PBEsol0 predicts that orthorhombic BaO₆SrZr₂ in Pmm2, no. 25 (uniaxial strain ∥ [001]: +1.5%) has a computed smallest direct gap of 5.938 eV.
r2SCANh gives α-quartz GeO2 in P3221 a computed smallest direct gap of 5.107 eV. As measured, it has a band gap of 6.6 eV (hexagonal, quartz type).
PBE predicts that monoclinic Ge₂N₈Si₃Sn in Pm, no. 6 has a computed band gap Eg of 2.33 eV.
PBE predicts that tetragonal AlIn₂Lu in P4/mmm, no. 123 has a formation energy per atom of -0.30 eV per atom.
GFN1-xTB (tight binding) gives rhombohedral C₅TaTi₄ in R-3m, no. 166 (uniaxial strain ∥ [0001]: +3%) a volume per atom of 9.5 Å^3/atom.
r²SCAN gives trigonal As₂In₆P₃Sb in P31m, no. 157 ((0001) plane strained biaxially by +2%) a volume per atom of 28.9 Å^3/atom.
PBEsol predicts that rhombohedral iron platinum (FePt) in R-3m, no. 166 (moments aligned ferromagnetically) has a net magnetization of 1.57 μB per atom. When FePt (P4/mmm) is measured, the saturation moment per atom is 1.7 μB (magnetization).
PBEsol predicts that Rb2TeO3 in C2/m (-1% biaxial strain in the (010) plane) has a distance from oxygen to the furthest atom in its first coordination sphere of 1.873 Å and a perpendicular strain ε⊥ along the (010) normal of 0.709 %.